Task: estimate the hybrid DFT (HSE06) result for Cs2Pr2ZrSe6 [C2/m] (remark: 4f levels left out).
Answer: calculated Eg^dir 2.57 eV

Task: estimate the hybrid DFT (HSE06) result for CaCu3Pt4O12 [No. 204].
Answer: calculated Eg^dir 2.01 eV and calculated band-gap energy (incl. SOC) 2.03 eV

Q: What does r2SCAN+rVV10 give for Nb3SeICl6 [No. 156]?
A: The calculated Eg^dir is 0.94 eV and the calculated band-gap energy (incl. SOC) is 0.94 eV.

Q: What does hybrid DFT (HSE06) give for Hg2OCl [No. 15]?
A: The calculated Eg^dir is 2.89 eV, the calculated band-gap energy (incl. SOC) is 2.79 eV and the calculated smallest direct gap including spin–orbit coupling (SOC) is 2.90 eV.

Task: estimate the hybrid DFT (HSE06) result for Li3Sc3ZrS8 [R-3m].
Answer: calculated Eg^dir 2.22 eV and calculated band-gap energy (incl. SOC) 2.18 eV

Q: What does hybrid DFT (HSE06) give for Ni3Mn2W(PO4)6 [P1]?
A: The calculated Eg^dir is 0.60 eV and the calculated band-gap energy (incl. SOC) is 0.57 eV.

Q: What does hybrid DFT (HSE06) give for Tl2SnCl2F4 [C2/m]?
A: The calculated Eg^dir is 4.78 eV, the calculated band-gap energy (incl. SOC) is 4.30 eV and the calculated smallest direct gap including spin–orbit coupling (SOC) is 4.72 eV.

Q: What does hybrid DFT (HSE06) give for Ca2FeTeO6 [P-1]?
A: The calculated Eg^dir is 2.29 eV and the calculated band-gap energy (incl. SOC) is 2.30 eV.

Q: What does hybrid DFT (HSE06) give for CsRb2CdF5 [Immm]?
A: The calculated Eg^dir is 6.51 eV and the calculated band-gap energy (incl. SOC) is 6.29 eV.

Task: estimate the hybrid DFT (HSE06) result for BSCl [Pnma].
Answer: calculated Eg^dir 3.83 eV and calculated band-gap energy (incl. SOC) 3.83 eV

Task: estimate the hybrid DFT (HSE06) result for AgRhTeO6 [No. 163].
Answer: calculated Eg^dir 0.54 eV

Q: What does hybrid DFT (HSE06) give for Rb2Ni2PoO6 [C2/m]?
A: The calculated Eg^dir is 2.56 eV and the calculated band-gap energy (incl. SOC) is 2.59 eV.

Q: What does r2SCAN+rVV10 give for Rb3KNa2Br6 [C2/m]?
A: The calculated Eg^dir is 4.76 eV.

Q: What does hybrid DFT (HSE06) give for TlCd2PaO6 [R3]?
A: The calculated Eg^dir is 3.32 eV, the calculated band-gap energy (incl. SOC) is 2.83 eV and the calculated smallest direct gap including spin–orbit coupling (SOC) is 3.31 eV.

Task: estimate the hybrid DFT (HSE06) result for Rb2NaHoF6 [I4/m] (remark: 4f levels left out).
Answer: calculated Eg^dir 8.89 eV

Q: What does hybrid DFT (HSE06) give for CaY2Te4 [No. 10]?
A: The calculated Eg^dir is 1.22 eV, the calculated band-gap energy (incl. SOC) is 0.91 eV and the calculated smallest direct gap including spin–orbit coupling (SOC) is 0.91 eV.

Task: estimate the hybrid DFT (HSE06) result for C11H10Cl2N4OZn [No. 43].
Answer: calculated Eg^dir 4.46 eV and calculated band-gap energy (incl. SOC) 4.46 eV

Task: estimate the hybrid DFT (HSE06) result for 2H epsilon-gallium monoselenide.
Answer: calculated Eg^dir 1.85 eV and calculated band-gap energy (incl. SOC) 1.83 eV
Measurements on it find a smallest direct gap of 2.02 eV (2H epsilon layered hexagonal, 300 K, optical absorption) and a band gap of 2.1 eV (layered bulk, photoluminescence).

Q: What does hybrid DFT (HSE06) give for C22H28Br2N4O2PdS2 [No. 2]?
A: The calculated Eg^dir is 3.19 eV and the calculated band-gap energy (incl. SOC) is 3.16 eV.

Q: What does hybrid DFT (HSE06) give for LiReO3 [No. 161]?
A: The calculated Eg^dir is 0.73 eV.

Task: estimate the hybrid DFT (HSE06) result for Li3PuTi2S6 [C2/m].
Answer: calculated Eg^dir 1.19 eV

Task: estimate the hybrid DFT (HSE06) result for NaC2O3N2H3 [P21/m].
Answer: calculated Eg^dir 3.15 eV and calculated band-gap energy (incl. SOC) 3.15 eV

Task: estimate the hybrid DFT (HSE06) result for C11H15Cl6NO3 [No. 4].
Answer: calculated Eg^dir 5.31 eV and calculated band-gap energy (incl. SOC) 5.31 eV

Q: What does r2SCAN+rVV10 give for C11H14N2O4S [No. 4]?
A: The calculated Eg^dir is 3.43 eV.